HfW intermetallic in Pm-3m, +2.4% biaxial strain in the (110) plane | PET-OMAD-S (machine-learned potential) | atomic volume 18 Å³/atom
Nb3AsP2 in Cm, +2.25% biaxial strain in the (001) plane, other dimensions held | PET-OMAD-S (machine-learned potential) | strain energy 18.17 meV/atom | mean biaxial stress (tension positive) 7.704 GPa
HfTi2GeO8 in Cm | HSEsol | calculated minimum direct band gap 4.060 eV
CsGa7 intermetallic in R-3m, -3% uniaxial strain along [1-100] | DFT-PBEsol | atomic volume 23 Å³/atom; vs lab value: unstrained CsGa7 (R-3m): volume = 22.97 Å³/atom (diffraction)
YHf2Zr intermetallic in P-6m2 | DFT-PBEsol | lattice parameter along the a axis 3.242 Å | unit-cell edge length c 10.34 Å | density 9.476 g/cm³ | average nearest-neighbour interatomic distance 3.128 Å | minimum first-shell coordination distance d_min of Y 3.242 Å | maximum distance from Y to its first-shell neighbors 3.294 Å
lead tin bromide (PbSnBr4) in P4/nmm | rVV10 | electron band mass 0.31 m_0
Hf2W2N5 in C2/m, +1.5% biaxial strain in the (001) plane | optB88-vdW | DOS within ~0.2 eV of EF 0.212 states/eV per atom
barium titanium manganese antimonide (Ba2TiMnSb4) in I-4m2, +1.5% shear strain between [110] and [001] | DFT-PBE (remark: doubtful) | DOS within ~0.2 eV of EF 0.523 states/eV per atom | spin polarisation of the electronic states near the Fermi level -79.71 % | maximum spin magnetic moment on a single atom 3.618 μB | strain energy 0.533 meV/atom | shear stress 0.372 GPa
HfSnS2Se2 in P2/m, +1% biaxial strain in the (100) plane | DFT (LDA) | DOS at the Fermi level 0.180 states/eV per atom
rhombohedral perovskite potassium niobate | PET-OMAD-S (machine-learned potential) | C44 33.06 GPa | ν_VRH 0.344 | longitudinal acoustic velocity (polycrystalline average) 6.233 km/s | transverse elastic wave velocity in the polycrystal 3.042 km/s | θD^el 434.2 K
CsNiCl3-type cesium cadmium bromide, +1% uniaxial strain along [0001], other dimensions held | DFT-PBEsol (remark: without LO-TO splitting) | highest Γ-point phonon frequency 181 1/cm
thorium phosphide (ThP2) in P4/nmm | r²SCAN+SOC | DOS within ~0.2 eV of EF 0.400 states/eV per atom
B20 nickel monosilicide in P2_13 | DFT-PBEsol | DOS within ~0.2 eV of EF 0.331 states/eV per atom
Co6Ir intermetallic in P-3m1 | DFT-PBEsol | formation enthalpy 0.1 eV atom⁻¹
α-quartz silica in P3_221, +1.5% uniaxial strain along [0001] | DFT-PBEsol | lattice parameter along the a axis 4.951 Å | unit-cell edge length c 5.535 Å | density 2.548 g/cm³ | average nearest-neighbour interatomic distance 1.621 Å | minimum first-shell coordination distance d_min of Si 1.621 Å | maximum distance from Si to its first-shell neighbors 1.625 Å; vs lab value: unstrained SiO2 (quartz, P3121): a = 4.9, c = 5.4 Å (single crystal), density = 2.6 g/cm³ (293 K)
wurtzite aluminum nitride | DFT-r2SCAN | directional harmonic mean hole mass ⟨1/mh*⟩⁻¹ 0.704 m_0
GeSiO4 in C2 | DFT-PBEsol | lowest zone-center optical phonon frequency (negative if imaginary) 35.85 1/cm
Sr3GaNbO7 in I4mm | DFT-PBE (remark: doubtful: it includes the strain energy of another functional's geometry) | formation enthalpy -2.7 eV atom⁻¹
D022 VNi3, at 6 GPa | DFT (LDA) | DOS within ~0.2 eV of EF 0.628 states/eV per atom | average band velocity magnitude at EF 2.866 10⁵ m/s
tantalum niobium carbide (TaNb2C3) in Immm | DFT (LDA) | atomic volume 11 Å³/atom
FeCSe3 in R-3c | DFT-PBEsol | magnetization M 0.3 Bohr magnetons per atom
InGaS2 in R3m | PBE+D3 | formation enthalpy -0.7 eV atom⁻¹
Ca5Cr5O14 in P-3m1 | PBE+U | maximum spin magnetic moment on a single atom 2.830 μB
Al2In2N3As in P3m1 | DFT (LDA) | DOS within ~0.2 eV of EF 0.100 states/eV per atom
sodium tin tungsten oxide (Na2SnWO6) in R-3, -0.75% biaxial strain in the (0001) plane | DFT-PBEsol | strain energy 1.294 meV/atom | mean biaxial stress (tension positive) -2.129 GPa
Pb2GeSe3 in P-3m1 | MACE-MPA-0 (machine-learned potential) | lowest zone-center optical phonon frequency (negative if imaginary) -26.72 1/cm
BaAl2ZrO6 in P21/m, at 6 GPa | DFT-PBEsol | lattice parameter along the a axis 5.256 Å | unit-cell edge length b 9.315 Å | unit-cell edge length c 5.301 Å | density 4.845 g/cm³ | average nearest-neighbour interatomic distance 1.855 Å | minimum first-shell coordination distance d_min of O 1.725 Å
ordered Ta0.5Nb0.5N in Imm2, +0.8% biaxial strain in the (001) plane | DFT-PBEsol | DOS within ~0.2 eV of EF 0.065 states/eV per atom | strain energy 3.075 meV/atom | mean biaxial stress (tension positive) 6.043 GPa
CGeSi4 in Imm2, +3% uniaxial strain along [100] | GFN1-xTB (tight binding) | atomic volume 18 Å³/atom
ordered SrHf0.5Zr0.5O3 in P4/mbm | DFT-PBEsol (remark: doubtful: it includes the strain energy of another functional's geometry) | total energy with respect to the I4/m-ordered phase 0.124 meV/atom
neodymium manganese silicide (NdMn2Si2) in I4/mmm, +2.25% uniaxial strain along [110], other dimensions held | DFT-PBEsol | average nearest-neighbour interatomic distance 2.492 Å | minimum first-shell coordination distance d_min of Nd 3.033 Å | maximum distance from Nd to its first-shell neighbors 3.266 Å
ordered In0.2Ga0.4Al0.4As in I-4m2, +3% biaxial strain in the (001) plane | r²SCAN+D3(BJ) | calculated energy band gap 0.8 eV